DFT results

CoRuP₂ (P2₁/m, No. 11) / r2SCAN meta-GGA / B0 208 GPa
Sc₂MgZrAs₄ (I4/mmm, No. 139) / r2SCAN meta-GGA / B0 90 GPa
CrNbMo₂O₁₀ (P4/n, No. 85) / r²SCAN+U / B0 54 GPa
YNb₃Se₆ (P6₃22, No. 182) / r2SCAN meta-GGA / B0 75 GPa
Zr₂Ga (P6₃/mmc, No. 194) / r2SCAN meta-GGA / B0 113 GPa
CsSc₁₆Hf₆Te₃₆ (R3, No. 146) / r²SCAN+rVV10 / B0 38 GPa
Na₁₇Li₃H₂(CH₃)₂(CN₂)₈ (P1, No. 1) / r²SCAN+rVV10 / B0 38 GPa
Pb7BiTe8 (Fm-3m) / r2SCAN meta-GGA / B0 43 GPa
Sc₂Pt₂In (P4₂/mnm, No. 136) / DFT (PBEsol) / B0 128 GPa
Sr₄U₂O₉ (P2₁/c, No. 14) / r²SCAN+U / B0 111 GPa
Zr4Si4As2SeS (P4mm) / r2SCAN meta-GGA / B0 125 GPa
Y₄C₃ (I4̄3d, No. 220) / r²SCAN+rVV10 / B0 86 GPa
AgHfF₇ (P2₁, No. 4) / r²SCAN+rVV10 / B0 46 GPa
CsSc₉Se₁₂ (P31m, No. 157) / r2SCAN meta-GGA / B0 32 GPa
B₃CN₃ (Cc, No. 9) / r2SCAN meta-GGA / B0 130 GPa
Mg₄In₂N (I4₁/amd, No. 141) / r2SCAN meta-GGA / B0 66 GPa
Rh₂InPb₃ (Fmm2, No. 42) / r2SCAN meta-GGA / B0 93 GPa
Hg₅Ga₁₆Ge₃As₂₄ (Pmm2, No. 25) / r2SCAN meta-GGA / B0 67 GPa
AgVTeO₆ (P3̄1c, No. 163) / r2SCAN meta-GGA / B0 86 GPa
Ba₂Ca₃Si₂N₆ (C2/m, No. 12) / r2SCAN meta-GGA / B0 87 GPa
ZrNbGa₄ (Pmmm, No. 47) / r2SCAN meta-GGA / B0 123 GPa
CsGdF₄ (P2₁/m, No. 11) / r2SCAN meta-GGA / B0 27 GPa
V₁₂Re₃Tc (Cmmm, No. 65) / r2SCAN meta-GGA / B0 241 GPa
Sc₂AsS (P6₃/mmc, No. 194) / r2SCAN meta-GGA / B0 96 GPa
KBaCu₃O₆ (Cmcm, No. 63) / r²SCAN+U / B0 58 GPa
LuHf₂Pt₃Sn₂Bi (Cmc2₁, No. 36) / r2SCAN meta-GGA / B0 107 GPa
PdZr₄Te₈ (P3̄m1, No. 164) / r2SCAN meta-GGA / B0 41 GPa
Pd4In3Sb5 (P-43m) / r2SCAN meta-GGA / B0 91 GPa
anhydrous lithium hydroxide (LiOH) (P4/nmm, No. 129) / r²SCAN+D4 / B0 24 GPa [measured: bulk modulus = 11.4 GPa (neutron powder diffraction)]
MgBe₂(PO₄)₂ (R3, No. 146) / r2SCAN meta-GGA / B0 95 GPa
KMn₄Ir₂As₂ (P4/mmm, No. 123) / r2SCAN meta-GGA / B0 56 GPa
BiInSn₂O₈ (Immm, No. 71) / r2SCAN meta-GGA / B0 180 GPa